Simulation summary

Crystal & Symmetry & Case & Theory & Remark & Result & experiment \\
\hline
Zr2PtS2Se4 & P3m1 & - & DFT (LDA) & doubtful: it includes the strain energy of another functional's geometry & energy of formation -1.07 eV per atom & - \\
Ga2AlSb3 & C222 & - & rSCAN & - & calculated smallest direct gap 0.750 eV & - \\
Y3GeS2 & #164 & - & DFT-HSE06 & - & density of states within about 0.2 eV of the Fermi level 0.264 states/eV per atom & - \\
BaGaAs & #156 & - & DFT-r2SCAN & without LO-TO splitting & top optical phonon 174 cm⁻¹ & - \\
V4InGaC2 & P-6m2 & - & DFT-r2SCAN & - & density of states within about 0.2 eV of the Fermi level 0.591 states/eV per atom & - \\
BaCuGa2 & #166 & - & PET-OMat-S (machine-learned potential) & - & elastic constant C44 22.61 GPa; Poisson's ratio (Hill average) 0.273; longitudinal speed of sound in a polycrystal 3.544 km/s; transverse speed of sound in a polycrystal 1.979 km/s; elastic Debye temperature 226.5 K & - \\
Sr2YAgSe4 & #10 & 2 GPa & DFT-PBEsol & - & lowest optical phonon at the zone centre (negative if imaginary) 14.41 cm⁻¹ & - \\
Ca2CdSeO6 & #148 & - & DFT-HSE06 & doubtful & hole mass (harmonic mean over directions) 2.369 m_e & - \\
Sc3AlO & Pm-3m & - & LAK & - & energy of formation -1.53 eV per atom & - \\
Hf2Ge & #140 & applied [001]–[110] shear of +4.5% & DFT-PBEsol & - & density of states within about 0.2 eV of the Fermi level 0.393 states/eV per atom; energy relative to the unstrained cell 14.05 meV/atom; shear stress 5.295 GPa & - \\
bismuth sulfochloride & #156 & - & HSE06+D3(BJ) & - & energy of formation -0.72 eV per atom & BiSCl (Pnma): formation enthalpy = -207.5 kJ/mol (powder, 298 K, decomposition pressure measurements) \\
InAlO3 & #160 & under uniaxial strain of +1.5% in the [11-20] direction & HSE06+BSE & - & refractive index at 589 nm with excitons 1.982 & - \\
ordered Cd0.5Hg0.5Te & #26 & - & DFT (LDA) & - & calculated band gap 0.00 eV & - \\
KBiHf2O6 & #99 & - & SOGGA11 & - & volume 14.7 Å³ per atom & - \\
AgHg2BS4 & I-4 & - & DFT-r2SCAN & - & mean electron mass 0.11 electron masses & - \\
Sr3PdAl3Ge2 & #189 & - & MACE-MPA-0 (machine-learned potential) & - & lowest optical phonon at the zone centre (negative if imaginary) 75.33 cm⁻¹ & - \\
ordered MgS0.5Te0.5 & #160 & - & r2SCAN+SOC & - & volume 27.9 Å³ per atom & - \\
MgAlSiN3 & #4 & - & r2SCAN+rVV10 & - & mean electron mass 0.34 electron masses & - \\
ordered Hf2CSi0.5Sn0.5 & #187 & - & DFT-r2SCAN & - & lattice constant a 3.302 Å; lattice constant c 13.88 Å; density 11.21 g/cm³; mean distance to the nearest neighbour 2.439 Å & - \\
YGaGe2 & #123 & - & DFT-HSE06 & - & bulk modulus 76 GPa & - \\
ZrSn2S3Se3 & #156 & -1% (0001) biaxial strain & r2SCAN+D3(BJ) & - & lattice constant a 3.707 Å; lattice constant c 18.32 Å; density 5.041 g/cm³; mean distance to the nearest neighbour 2.622 Å; shortest distance from Se to its first shell of neighbours 2.675 Å; longest distance from Se to its first shell of neighbours 2.679 Å & - \\
yttrium oxybromide & #166 & - & PBEsol+D3(BJ) & - & volume 19.7 Å³ per atom & - \\
Al4NP2As & #38 & - & DFT-PBEsol & - & shear modulus (Hill average) 44.86 GPa; Young's modulus (Hill average) 115.6 GPa; Poisson's ratio (Hill average) 0.289; Vickers hardness (empirical estimate) 6.774 GPa; longitudinal speed of sound in a polycrystal 7.119 km/s; transverse speed of sound in a polycrystal 3.879 km/s & - \\
MnNi2Ga & #123 & - & r2SCAN+rVV10 & - & density of states within about 0.2 eV of the Fermi level 0.331 states/eV per atom; mean Fermi velocity 5.579 10⁵ m/s; spin polarisation near the Fermi level -19.59 %; largest spin moment on one atom 3.733 μB & MnNi2Ga (L2_1, Fm-3m): ordered moment = 2.74 μB (for Mn, extrapolated to 0 K, polarised neutron scattering) \\